Computed values

compound & symmetry & case & lab value & method & remark & result \\
\hline
AlNbO4 & I-4m2 & neutral Al-on-Nb antisite, 30-atom cell & - & r²SCAN & - & total magnetic moment per cell 2 Bohr magnetons; maximum site-projected spin moment 0.625 Bohr magnetons \\
L12 Pt$_{3}$Zn (111) surface & No. 221 & film thickness 6.7 Å & - & r2SCAN+rVV10 & - & calculated E$_{gap}$ 0.00 eV \\
Nb$_{4}$Zn$_{2}$AgAl$_{6}$Si$_{3}$ & No. 25 & - & - & PBE & - & DOS near E$_{F}$ (about ±0.4 eV) 0.368 states/eV per atom \\
InS & No. 194 & freestanding sheet, 1 monolayer & - & r2SCAN+D3(BJ) & - & VBM depth below vacuum 6.63 eV \\
1T-SnSSe & - & freestanding sheet, N = 5 layers & - & PBE0@PBE & doubtful & VBM depth below vacuum 7.26 eV \\
Hf$_{2}$Au (001) surface & No. 139 & film thickness 11.6 Å & - & PBEsol & - & DOS near E$_{F}$ (about ±0.2 eV) 1.399 states/eV per atom \\
GaAlN2 & P-4m2 & (100) surface, 4.7 Å film & - & PBE0@PBE & - & calculated smallest direct gap 3.509 eV \\
AuCu3-type LuGa$_{3}$ (111) surface & - & film thickness 7.3 Å & - & PBE & - & surface energy γ 0.95 J/m^2 \\
Zr3Si3N8 & R3 & - & - & PBE0@PBE & - & calculated widest DOS gap near the Fermi level E$_{F}$ 4.553 eV; calculated E$_{gap}$ (HOMO-LUMO) 4.553 eV \\
Sn$_{5}$Si$_{4}$Ge & No. 160 & - & - & PBEsol & - & average volume per atom 27.1 Å3/atom \\
zincblende CdSe & No. 216 & point defect V$_\text{Cd}^{×}$, 32-atom host supercell, Se-rich regime & - & PBE & - & formation enthalpy 2.13 eV \\
ZrPt$_{2}$Se$_{6}$ & No. 164 & - & - & rev-vdW-DF2 & - & DOS near E$_{F}$ (about ±0.4 eV) 0.205 states/eV per atom \\
PtCu & C2/m & (100) surface, 6.6 Å film & - & PBEsol & - & E$_{vac}$ − E$_{F}$ 4.77 eV \\
Ta$_{2}$W$_{2}$SSe$_{7}$ & No. 6 & - & - & r2SCAN+rVV10 & doubtful: it includes the strain energy of another functional's geometry & formation energy -0.79 eV atom⁻¹ \\
InAl$_{3}$As$_{4}$ & No. 115 & point defect V$_\text{Al}^{×}$ (site 2 of 2), periodic cell with 32 atoms & - & PBE & doubtful & total magnetic moment per cell 0.174 Bohr magnetons; maximum site-projected spin moment 0.017 Bohr magnetons \\
Ge$_{2}$SiN$_{4}$ & No. 122 & point defect V$_\text{N}^{×}$, 28-atom supercell, elemental reference states & - & PBE+D3(BJ) & - & formation enthalpy 3.26 eV \\
ferroelectric LiNbO3 & R3c & - & formation enthalpy = -1342 kJ/mol (rhombohedral, powder, 298 K, oxide melt solution calorimetry with thermochemical cycle) & PBE & - & formation energy -2.59 eV atom⁻¹ \\
InGa$_{2}$PSb$_{2}$ & No. 44 & point defect Sb$_\text{Ga}^{×}$ (next to 2 P and 2 Sb), 30-atom supercell, elemental reference states & - & PBEsol & - & formation enthalpy 1.11 eV \\
Hf$_{2}$NbZr$_{3}$C$_{3}$N$_{3}$ & No. 157 & - & - & RPBE & doubtful: it includes the strain energy of another functional's geometry & mixing enthalpy with respect to P3m1 HfZrCN and P3m1 NbZrCN 7.565 meV atom⁻¹ \\
CdHg$_{2}$Te$_{3}$ & No. 44 & - & - & PET-OMat-S (machine-learned potential) & - & average volume per atom 36.8 Å3/atom \\
MgGeO$_{3}$ & No. 155 & point defect V$_\text{Ge}^{×}$, periodic cell with 40 atoms & undoped MgGeO3 (Pbca): optical gap = 5.68 eV (polycrystal, 295 K, diffuse reflectance) & PBE & - & calculated widest DOS gap near the Fermi level E$_{F}$ 2.713 eV; calculated E$_{gap}$ (HOMO-LUMO) 0.000 eV \\
SnSiO$_{4}$ (010) surface & No. 65 & film thickness 6.4 Å & - & rev-vdW-DF2 & - & electron affinity 6.00 eV \\
Rh$_{3}$Si$_{2}$ (0001) surface & No. 164 & film thickness 15.1 Å & - & MACE-MPA-0 (machine-learned potential) & - & surface energy γ 1.85 J/m^2 \\
AgInTe2 & I-42d & (110) surface, 6.7 Å film & - & PBE & - & electron affinity 4.40 eV \\